DFT results

PBE predicts that ordered Mg₀.₅Zn₀.₅O (P6̄m2) has a length of lattice vector a of 3.507 Å and a lattice constant c of 4.348 Å. PBE+D3 predicts that ordered In₀.₅Ga₀.₅Bi (P3m1) has a theoretical band gap of 0.0 eV. Measurements on bulk Sc2O3 (bixbyite, Ia-3) find a band gap of 6.3 eV. PBEsol gives the A-type Sc₂O₃(0001) surface (16.6 Å film) a theoretical band gap of 3.7 eV. PBEsol predicts that PdAuPb8 (C222) (remark: doubtful: the cell and its end members may not have kept one structure) has a mixing energy relative to AuPb₄ and PdPb₄ in the Ccce structure of 0.020 meV per atom. PBEsol gives the FeB-type TiSi(001) surface (Pnma) (5.0 Å film) an E_vac − EF of 4.4 eV. PET-OMat-S (machine-learned potential) predicts that the fluorite-type NiSi₂(111) surface (15.6 Å film) has a surface energy γ of 1.1 J m⁻². Experimentally, ZrN (Fm-3m) has a volume of 11.99 Å³/atom (diffraction). PBEsol gives ZrN (zirconium nitride) (P6₃/mmc) a volume of 12 A^3/atom. PBEsol gives the ordered Sn₀.₂₅Ge₀.₇₅(112̄0) surface (P3m1) (8.3 Å film, hydrogen-capped) a distance between the slab's top and bottom atomic planes, not counting H of 6.417 Å and a shortest distance between non-H atoms of 2.453 Å. LAK gives a Br_S center in SrS₂ (strontium sulfide) (I4/mcm) (1 in 16) a theoretical ε(lowest unoccupied) − ε(highest occupied) of 0.000 eV. PBEsol gives a N_O center (site 1 of 3) in ordered Ge₀.₂₅Si₀.₇₅O₂ (C2/m) (6.25% N) a net spin magnetic moment per cell of 1 μB and a maximum spin magnetic moment on a single atom of 0.527 μB. PBEsol predicts that the ordered Ge₀.₈Si₀.₂(001) surface (C2/m) (8.5 Å film, hydrogen-capped) has an electron affinity χ of 3.5 eV. PBE+D3 predicts that the GeSi₂N₄(010) surface (P2₁/m) (5.9 Å film) has an ionization energy of 6.2 eV. PW91 predicts that the ordered Hf₀.₅Ti₀.₅O₂(100) surface (I4̄m2) (3.9 Å film) has an electron affinity χ of 3.6 eV. r2SCAN+rVV10 gives WMoS₂Se₂ (Pm) an E_f of -0.8 eV/atom. Measurements on CaMnO3 (Pnma) find an optical gap of 1.55 eV (at room temperature, from the onset of optical conductivity). PBEsol predicts that perovskite CaMnO₃ (Pnma) (remark: not the ground state) has a theoretical band gap of 0.5 eV. r2SCAN+rVV10 gives ScGaAlN₃ (scandium gallium aluminum nitride) (P3m1) a theoretical largest spacing between adjacent energy levels near the Fermi level of 1.772 eV and a theoretical ε(lowest unoccupied) − ε(highest occupied) of 1.772 eV. PBEsol gives the (010) surface of Na2AgIn3S6 (C2/m) (5.7 Å film) an ionization energy of 4.1 eV. HSE06@PBE gives the Sr₂MgB₂S₆(100) surface (C2/m) (14.5 Å film) an ionization energy of 5.1 eV. PBEsol gives the tetragonal MoSi₂(001) surface (3.9 Å film) a nearest-neighbor distance averaged over all atoms of 2.483 Å, a distance between the top and bottom atomic planes of the slab of 2.441 Å and a shortest interatomic distance d_min of 2.441 Å. PBEsol+D3(BJ) gives Cs3Mg3Br7Cl2 (C2/m) a conduction-band effective mass of 0.38 mₑ. PW91 predicts that ScGaF₆ (scandium gallium fluoride) (R3̄) has a theoretical band gap of 6.3 eV. r2SCAN predicts that the (10-10) surface of ZrTi2N3 (P-3m1) (10.6 Å film) has an E_vac − EF of 4.0 eV. r2SCAN+D3(BJ) gives a V_S⁰ center (site 2 of 5) in Hf₃S₅Se (P3m1) (36-atom cell, from the pure elements) a formation energy E_f of 4.7 eV. PBEsol predicts that BPSO3 (P1) has a longitudinal wave speed cL in a polycrystal of 6.791 km/s, a vt (polycrystal) of 4.389 km/s and a Debye temperature from elastic constants of 612.5 K. PBE predicts that a neutral Nb vacancy in TaNbAl6 (Cmmm) (under -0.75% of biaxial strain in the (010) plane ({001} on the underlying tetragonal axes), 32-atom cell) has a mean density of states in a window of roughly ±0.4 eV centred on EF of 0.249 states/eV per atom. PBEsol gives the (112̄0) facet of CuInO₂ (copper indium oxide) (R3m) (7.0 Å film) (remark: doubtful: it includes the strain energy of another functional's geometry) a surface energy γ of 0.7 J m⁻². PBE predicts that the (11-20) surface of InAlPSb (P3m1) (4.3 Å film) has an ionization energy of 5.3 eV. PBEsol predicts that RbKAl₂F₈ (rubidium potassium aluminum fluoride) (Cmmm) has a Γ-point frequency of the computational cell's topmost phonon branch of 658.4 cm⁻¹. MACE-MPA-0+D3(BJ) (machine-learned potential) predicts that ordered Sn₀.₅Si₀.₅C (P4̄m2) has a Debye temperature from elastic constants of 561.0 K. PBEsol gives a Sb_S center (3-fold site) in a sheet of Bi₂S₃ (bismuth sulfide) (1 in 18) (remark: doubtful) an ionization energy of 5.5 eV. HSE03 predicts that a vanadium-on-Ta substitution in TaIrO₄ (tantalum iridium oxide) (Pmn2₁) (1 in 4) has a net spin magnetic moment per cell of 2 μB and a maximum spin magnetic moment on a single atom of 1.440 μB. When bulk HfO2 (phase not stated) is measured, the band gap is 5.8 eV (approximate value). HSE06 gives the rutile HfO₂(001) surface (9.6 Å film) a theoretical band gap of 5.4 eV.